Calculated properties

Task: estimate the DFT-r2SCAN result for Zr₈Ir₈Ge₈O [Cm] (treated as non-magnetic).
Answer: crystal density 11.56 g/cc, cohesive energy 6.45 eV/atom and N(EF) 0.491 per eV per atom

As measured, Ta2AlC (P63/mmc) has a density of 11.82 g/cm³.
Q: What does DFT-r2SCAN give for Ta2AlC MAX phase [P63/mmc]?
A: The crystal density is 11.67 g/cc, the energy relative to competing phases is 5 meV atom⁻¹, the cohesive energy is 7.37 eV/atom and the N(EF) is 0.31 per eV per atom.

In the lab, Y2O2S (P-3m1) shows a density of 4.86 g/cm³ (trigonal, 293 K).
Q: What does DFT-r2SCAN give for hexagonal Y₂O₂S [P-3m1]?
A: The crystal density is 4.89 g/cc, the energy relative to competing phases is -105 meV atom⁻¹ and the cohesive energy is 6.89 eV/atom.

Q: What does r2SCAN+U give for La₂CoGaO₆ [R-3]?
A: The crystal density is 7.34 g/cc and the energy relative to competing phases is -3 meV atom⁻¹.

Q: What does r2SCAN+rVV10 give for V₂Mo₂O₁₁ [Imm2]?
A: The crystal density is 4.24 g/cc, the energy relative to competing phases is 34 meV atom⁻¹ and the cohesive energy is 5.80 eV/atom.

Q: What does DFT-r2SCAN give for CsLiH₂ [P4/mmm]?
A: The crystal density is 2.90 g/cc, the energy relative to competing phases is 178 meV atom⁻¹ and the cohesive energy is 1.92 eV/atom.

Q: What does vdW-DF3-opt2 give for TlBiCl₆ [C2]?
A: The crystal density is 4.44 g/cc and the energy relative to competing phases is 7 meV atom⁻¹.

Q: What does DFT-r2SCAN give for KVO₂(OH)₂ [P2₁]?
A: The crystal density is 2.39 g/cc, the energy relative to competing phases is 39 meV atom⁻¹ and the cohesive energy is 4.64 eV/atom.

Experiment gives LaB6 (Pm-3m) a density of 4.73 g/cm³ and a cohesive energy of 6.249 eV per atom (atomisation enthalpy at 298 K, laser-induced fluorescence).
Task: estimate the DFT-r2SCAN result for LaB₆ [Pm-3m].
Answer: crystal density 4.73 g/cc, energy relative to competing phases -183 meV atom⁻¹, cohesive energy 6.50 eV/atom and N(EF) 0.11 per eV per atom

Task: estimate the DFT-r2SCAN result for Ca₂(PF₆)₂ClF [P-1].
Answer: crystal density 2.97 g/cc and energy relative to competing phases 7 meV atom⁻¹

Measurements on Sc2O3 (Ia-3) find a density of 3.86 g/cm³ (calculated theoretical (pore-free) density) and a cohesive energy of 7.03 eV per atom (with the zero-point motion left in, extrapolated to 0 K, from enthalpies of formation and atomisation).
Task: estimate the DFT-r2SCAN result for cubic Sc₂O₃ [Ia-3].
Answer: crystal density 3.85 g/cc, energy relative to competing phases -898 meV atom⁻¹ and cohesive energy 7.17 eV/atom

Q: What does DFT-r2SCAN give for Gd₃Pt [Pnma]?
A: The crystal density is 9.58 g/cc, the energy relative to competing phases is 19 meV atom⁻¹, the cohesive energy is 5.13 eV/atom and the N(EF) is 0.86 per eV per atom.

Q: What does DFT-r2SCAN give for CsLaRh₄P₄ [P4/mmm]?
A: The crystal density is 6.66 g/cc, the energy relative to competing phases is 53 meV atom⁻¹, the cohesive energy is 4.99 eV/atom and the N(EF) is 0.53 per eV per atom.

Task: estimate the DFT-r2SCAN result for Sr₃(BO₃)As [P6₃/mmc].
Answer: crystal density 4.19 g/cc, energy relative to competing phases -52 meV atom⁻¹ and cohesive energy 5.47 eV/atom

Q: What does r2SCAN+rVV10 give for LiMgPtIn [F-43m]?
A: The crystal density is 8.54 g/cc, the energy relative to competing phases is -47 meV atom⁻¹, the cohesive energy is 3.73 eV/atom and the N(EF) is 0.30 per eV per atom.

Q: What does r2SCAN+rVV10 give for Mo₂Ga₃B₂ [Cmmm]?
A: The crystal density is 7.38 g/cc, the cohesive energy is 4.95 eV/atom and the N(EF) is 0.534 per eV per atom.